* BiAlCl6 (P2_1/c): r2SCAN+rVV10 magnetic moment 0.0 μ_B/atom
* NaLaOsH6 (F-43m): r2SCAN magnetic moment 0.0 μ_B/atom
* Hg6CdSb (I4/mmm): r2SCAN V/N 27 Å3/atom
* BaZrO2F2 (Cmc21): G0W0 from r2SCAN smallest vertical quasi-particle gap at the G₀W₀ level with an r²SCAN reference 7.00 eV, smallest vertical gap minus band gap by single-shot GW on r2SCAN orbitals 0.40 eV
* LiCoTe2 (P-3m1): PBE magnetic moment 0.0 μ_B/atom
* PbO2 (Fm-3m): r2SCAN magnetic moment 0.0 μ_B/atom
* K2Nb2Si3O12 (P213), compare: mixture: RPBE RPBE equilibrium volume 14.60 Å3/atom, ΔE_f (RPBE) -2.519 eV per atom
* CHAsO (Pmn2_1): optB86b-vdW magnetic moment 0.0 μ_B/atom
* PbSbTe (P-3m1): r2SCAN formation energy -0.2 eV per atom
* Ca2InNbO6 (P2_1/c): r2SCAN high-frequency dielectric constant ε_∞ 4.39, lowest zone-centre optical mode frequency 96 1/cm, frequency of the highest optical mode at the Γ point (LO–TO splitting included) 774 1/cm, average frequency of the IR-active modes 171 1/cm
* cubic sodium tungsten bronze Na3W4O12 (Im-3): PBEsol average linear CTE at 300 K from full quasi-harmonic PBEsol calculations 9.8 10⁻⁶/K, proportion of the expansion from γ > 0 modes offset by γ < 0 modes at 300 K in PBEsol 2 %, thermal pressure coefficient (∂P/∂T)_V over 300–1000 K (PBEsol) 4.78 MPa/K
* ZrOS (P213), temperature: 300, grain: 20: Boltzmann equation in PET-MAD, on a structure that the potential relaxed and DFT didn't MLIP-BTE fraction of phonon thermal conductivity arising from intermode tunneling at 300 K 2 %, four-phonon scattering fraction for heat-carrying phonons at 300 K (BTE, MLIP) 3 %, phonon mean free path at 50% cumulative lattice thermal conductivity at 300 K (BTE, machine-learning potential) 30.2 nm, mean phonon thermal conductivity κ_ph at 300 K and 20 nm grain size from the Boltzmann transport equation with a machine-learned interatomic potential 3.49 W m-1 K-1
* Al2SnAs2 (Pnma): HSE06+D3 V/N 24 Å3/atom
* RbSbF6 (R-3): DD-r2SCANH with spin-orbit coupling offset of the lowest direct gap above the band gap computed with DD-r²SCANH 0.04 eV
* BaSiF6 (R-3): r2SCAN+rVV10 V/N 13 Å3/atom; vs experiment: BaSiF6 (R-3m): volume 13.08 Å³/atom (diffraction)
* InS (Pnma): r2SCAN formation energy -0.7 eV per atom; vs experiment: InS (Pnnm): formation enthalpy -138.1 kJ/mol (298.15 K)